{"compound": "Ga₃InO₆", "space_group": "R3̄", "system": "temperature: 300, bands: hse06, carriers: electrons, doping: 19", "method": "AMSET (r2SCAN's bands fitted to HSE06's, with spin-orbit coupling)", "n-type carrier mobility at 300 K computed with AMSET [cm²/Vs]": 335, "AMSET-calculated n-type mobility at 300 K along the axis with the second-highest mobility [cm²/Vs]": 342, "relative contribution of polar optical phonons to electron scattering in the pure crystal at 300 K [%]": 95, "inverse electron lifetime due to polar phonons in the impurity-free crystal at 300 K [per ps]": 20.2, "electron mobility at n = 10¹⁹ cm⁻³ and 300 K (AMSET) [cm²/Vs]": 210, "electron conductivity σn at 300 K (10¹⁹ electrons/cm³, AMSET) [S/cm]": 336}
{"compound": "AuCdCuSiTe₄", "space_group": "Pc", "method": "AMSET without the carriers' screening of phonons (r2SCAN's bands fitted to HSE06's, with spin-orbit coupling)", "n-type carrier mobility at 300 K computed with AMSET [cm²/Vs]": 1052, "(S²σ)_max (n-type, T = 300 K, AMSET) [μW/(cm K²)]": 5.8, "n-type Seebeck coefficient S (10¹⁹ cm⁻³, 300 K, AMSET) [uV/K]": -88, "maximum n-type thermoelectric figure of merit at 300 K for an assumed κL": 0.15, "AMSET-calculated n-type mobility at 300 K along the axis with the second-highest mobility [cm²/Vs]": 1031, "inverse electron lifetime due to polar phonons in the impurity-free crystal at 300 K [per ps]": 13.0}
{"compound": "InAlP2", "space_group": "I-42d", "system": "temperature: 300, bands: hse06, carriers: electrons, doping: 19", "method": "AMSET without the carriers' screening of phonons (r2SCAN's bands fitted to HSE06's, with spin-orbit coupling)", "n-type carrier mobility at 300 K computed with AMSET [cm²/Vs]": 288, "AMSET-calculated n-type mobility at 300 K along the axis with the second-highest mobility [cm²/Vs]": 380, "relative contribution of polar optical phonons to electron scattering in the pure crystal at 300 K [%]": 88, "inverse electron lifetime due to polar phonons in the impurity-free crystal at 300 K [per ps]": 15.1, "electron mobility at n = 10¹⁹ cm⁻³ and 300 K (AMSET) [cm²/Vs]": 108, "electron conductivity σn at 300 K (10¹⁹ electrons/cm³, AMSET) [S/cm]": 173, "experiment": "Al0.5In0.5P (alloy, F-43m): electron mobility = 400 cm²/(V s) (1e+17 carriers per cm³, 300 K, n-type, Se-doped)"}
{"compound": "TlIn3S3", "space_group": "Pnnm", "system": "temperature: 300, bands: hse06, carriers: electrons, doping: 19", "method": "AMSET without the carriers' screening of phonons (r2SCAN's bands fitted to HSE06's, with spin-orbit coupling)", "n-type carrier mobility at 300 K computed with AMSET [cm²/Vs]": 138, "AMSET-calculated n-type mobility at 300 K along the axis with the second-highest mobility [cm²/Vs]": 140, "relative contribution of polar optical phonons to electron scattering in the pure crystal at 300 K [%]": 99, "inverse electron lifetime due to polar phonons in the impurity-free crystal at 300 K [per ps]": 55.3, "electron mobility at n = 10¹⁹ cm⁻³ and 300 K (AMSET) [cm²/Vs]": 111, "electron conductivity σn at 300 K (10¹⁹ electrons/cm³, AMSET) [S/cm]": 178}
{"compound": "aluminum antimonide", "system": "temperature: 300, bands: hse06, carriers: electrons, doping: 19", "method": "AMSET (r2SCAN's bands fitted to HSE06's, with spin-orbit coupling)", "n-type carrier mobility at 300 K computed with AMSET [cm²/Vs]": 422, "AMSET-calculated n-type mobility at 300 K along the axis with the second-highest mobility [cm²/Vs]": 422, "relative contribution of polar optical phonons to electron scattering in the pure crystal at 300 K [%]": 56, "inverse electron lifetime due to polar phonons in the impurity-free crystal at 300 K [per ps]": 6.7, "electron mobility at n = 10¹⁹ cm⁻³ and 300 K (AMSET) [cm²/Vs]": 194, "electron conductivity σn at 300 K (10¹⁹ electrons/cm³, AMSET) [S/cm]": 310, "experiment": "electron mobility = 200 cm²/(V s) (295 K, Hall mobility)"}
{"compound": "PbIn₃Ni₄Zr₄Li₃", "space_group": "R3m", "system": "temperature: 300, bands: hse06, carriers: electrons, doping: 19", "method": "AMSET without the carriers' screening of phonons (r2SCAN's bands fitted to HSE06's, with spin-orbit coupling)", "n-type carrier mobility at 300 K computed with AMSET [cm²/Vs]": 123, "AMSET-calculated n-type mobility at 300 K along the axis with the second-highest mobility [cm²/Vs]": 130, "relative contribution of polar optical phonons to electron scattering in the pure crystal at 300 K [%]": 98, "inverse electron lifetime due to polar phonons in the impurity-free crystal at 300 K [per ps]": 18.6, "electron mobility at n = 10¹⁹ cm⁻³ and 300 K (AMSET) [cm²/Vs]": 82, "electron conductivity σn at 300 K (10¹⁹ electrons/cm³, AMSET) [S/cm]": 131}
{"compound": "Co3Sn3Ge3IrTe6", "space_group": "R-3", "system": "temperature: 300, bands: hse06, carriers: electrons, doping: 19", "method": "AMSET without the carriers' screening of phonons (r2SCAN's bands fitted to HSE06's, with spin-orbit coupling)", "n-type carrier mobility at 300 K computed with AMSET [cm²/Vs]": 56, "AMSET-calculated n-type mobility at 300 K along the axis with the second-highest mobility [cm²/Vs]": 53, "relative contribution of polar optical phonons to electron scattering in the pure crystal at 300 K [%]": 93, "inverse electron lifetime due to polar phonons in the impurity-free crystal at 300 K [per ps]": 23.6, "electron mobility at n = 10¹⁹ cm⁻³ and 300 K (AMSET) [cm²/Vs]": 39, "electron conductivity σn at 300 K (10¹⁹ electrons/cm³, AMSET) [S/cm]": 63}
{"compound": "ZnAg₂GeTe₄", "space_group": "Pc", "method": "AMSET without the carriers' screening of phonons (r2SCAN's bands fitted to HSE06's, with spin-orbit coupling)", "n-type carrier mobility at 300 K computed with AMSET [cm²/Vs]": 319, "(S²σ)_max (n-type, T = 300 K, AMSET) [μW/(cm K²)]": 12.8, "n-type Seebeck coefficient S (10¹⁹ cm⁻³, 300 K, AMSET) [uV/K]": -214, "maximum n-type thermoelectric figure of merit at 300 K for an assumed κL": 0.33, "AMSET-calculated n-type mobility at 300 K along the axis with the second-highest mobility [cm²/Vs]": 322, "inverse electron lifetime due to polar phonons in the impurity-free crystal at 300 K [per ps]": 15.4}
{"compound": "alpha-Ga2O3", "space_group": "R-3c", "system": "temperature: 300, bands: hse06, carriers: electrons, doping: 19", "method": "AMSET (r2SCAN's bands fitted to HSE06's, with spin-orbit coupling)", "n-type carrier mobility at 300 K computed with AMSET [cm²/Vs]": 340, "AMSET-calculated n-type mobility at 300 K along the axis with the second-highest mobility [cm²/Vs]": 347, "relative contribution of polar optical phonons to electron scattering in the pure crystal at 300 K [%]": 93, "inverse electron lifetime due to polar phonons in the impurity-free crystal at 300 K [per ps]": 18.3, "electron mobility at n = 10¹⁹ cm⁻³ and 300 K (AMSET) [cm²/Vs]": 203, "electron conductivity σn at 300 K (10¹⁹ electrons/cm³, AMSET) [S/cm]": 325, "experiment": "Ga2O3 (α (corundum), R-3c): electron mobility = 65 cm²/(V s) (Sn-doped, 1e17-1e20 cm-3, Mist-CVD film)"}
{"compound": "ternary skutterudite Ge₃Ir₂Se₃", "method": "AMSET without the carriers' screening of phonons (r2SCAN's bands fitted to HSE06's, with spin-orbit coupling)", "n-type carrier mobility at 300 K computed with AMSET [cm²/Vs]": 46, "(S²σ)_max (n-type, T = 300 K, AMSET) [μW/(cm K²)]": 17.9, "n-type Seebeck coefficient S (10¹⁹ cm⁻³, 300 K, AMSET) [uV/K]": -374, "maximum n-type thermoelectric figure of merit at 300 K for an assumed κL": 0.41, "AMSET-calculated n-type mobility at 300 K along the axis with the second-highest mobility [cm²/Vs]": 36, "inverse electron lifetime due to polar phonons in the impurity-free crystal at 300 K [per ps]": 35.8}
{"compound": "PbGaSbO6", "space_group": "P42nm", "system": "temperature: 300, bands: hse06, carriers: electrons, doping: 19", "method": "AMSET (r2SCAN's bands fitted to HSE06's, with spin-orbit coupling)", "n-type carrier mobility at 300 K computed with AMSET [cm²/Vs]": 310, "AMSET-calculated n-type mobility at 300 K along the axis with the second-highest mobility [cm²/Vs]": 290, "relative contribution of polar optical phonons to electron scattering in the pure crystal at 300 K [%]": 97, "inverse electron lifetime due to polar phonons in the impurity-free crystal at 300 K [per ps]": 26.2, "electron mobility at n = 10¹⁹ cm⁻³ and 300 K (AMSET) [cm²/Vs]": 235, "electron conductivity σn at 300 K (10¹⁹ electrons/cm³, AMSET) [S/cm]": 376}
{"compound": "BiCuSr₂", "space_group": "Fm3̄m", "system": "temperature: 300, carriers: electrons, doping: 19", "method": "AMSET, without screening, in r2SCAN with spin-orbit coupling", "n-type carrier mobility at 300 K computed with AMSET [cm²/Vs]": 909, "n-type Seebeck coefficient S (10¹⁹ cm⁻³, 300 K, AMSET) [uV/K]": -302}
{"compound": "thallium indium diselenide", "space_group": "R3̄m", "method": "AMSET without the carriers' screening of phonons (r2SCAN's bands fitted to HSE06's, with spin-orbit coupling)", "n-type carrier mobility at 300 K computed with AMSET [cm²/Vs]": 122, "(S²σ)_max (n-type, T = 300 K, AMSET) [μW/(cm K²)]": 8.9, "n-type Seebeck coefficient S (10¹⁹ cm⁻³, 300 K, AMSET) [uV/K]": -202, "maximum n-type thermoelectric figure of merit at 300 K for an assumed κL": 0.20, "AMSET-calculated n-type mobility at 300 K along the axis with the second-highest mobility [cm²/Vs]": 99, "inverse electron lifetime due to polar phonons in the impurity-free crystal at 300 K [per ps]": 72.0, "experiment": "TlInSe2 (I4/mcm): electron mobility = 225 cm²/(V s)"}
{"compound": "CsSbTeO₆", "space_group": "Imma", "system": "temperature: 300, bands: hse06, carriers: electrons, doping: 19", "method": "AMSET (r2SCAN's bands fitted to HSE06's, with spin-orbit coupling)", "n-type carrier mobility at 300 K computed with AMSET [cm²/Vs]": 77, "AMSET-calculated n-type mobility at 300 K along the axis with the second-highest mobility [cm²/Vs]": 78, "relative contribution of polar optical phonons to electron scattering in the pure crystal at 300 K [%]": 97, "inverse electron lifetime due to polar phonons in the impurity-free crystal at 300 K [per ps]": 76.4, "electron mobility at n = 10¹⁹ cm⁻³ and 300 K (AMSET) [cm²/Vs]": 100, "electron conductivity σn at 300 K (10¹⁹ electrons/cm³, AMSET) [S/cm]": 161}
{"compound": "omeiite (OsAs₂)", "system": "temperature: 300, bands: hse06, carriers: electrons, doping: 19", "method": "AMSET without the carriers' screening of phonons (r2SCAN's bands fitted to HSE06's, with spin-orbit coupling)", "n-type carrier mobility at 300 K computed with AMSET [cm²/Vs]": 84, "AMSET-calculated n-type mobility at 300 K along the axis with the second-highest mobility [cm²/Vs]": 95, "relative contribution of polar optical phonons to electron scattering in the pure crystal at 300 K [%]": 97, "inverse electron lifetime due to polar phonons in the impurity-free crystal at 300 K [per ps]": 27.7, "electron mobility at n = 10¹⁹ cm⁻³ and 300 K (AMSET) [cm²/Vs]": 60, "electron conductivity σn at 300 K (10¹⁹ electrons/cm³, AMSET) [S/cm]": 96}
{"compound": "LaIr4Sn3Sb9", "space_group": "R3", "system": "temperature: 300, bands: hse06, carriers: electrons, doping: 19", "method": "AMSET without the carriers' screening of phonons (r2SCAN's bands fitted to HSE06's, with spin-orbit coupling)", "n-type carrier mobility at 300 K computed with AMSET [cm²/Vs]": 35, "AMSET-calculated n-type mobility at 300 K along the axis with the second-highest mobility [cm²/Vs]": 35, "relative contribution of polar optical phonons to electron scattering in the pure crystal at 300 K [%]": 93, "inverse electron lifetime due to polar phonons in the impurity-free crystal at 300 K [per ps]": 69.2, "electron mobility at n = 10¹⁹ cm⁻³ and 300 K (AMSET) [cm²/Vs]": 33, "electron conductivity σn at 300 K (10¹⁹ electrons/cm³, AMSET) [S/cm]": 53}